DFT results

In experiments on ICl (P21/c), the volume is 35.72 Å³/atom (diffraction). According to rVV10, ICl (space group Cm) has a V/N of 36.9 Å³/atom.
Experimentally, Si2N2O (Cmc21) has a volume of 11.82 Å³/atom (diffraction). According to MS-PBEl, sinoite (Si2N2O) has a V/N of 12.1 Å³/atom.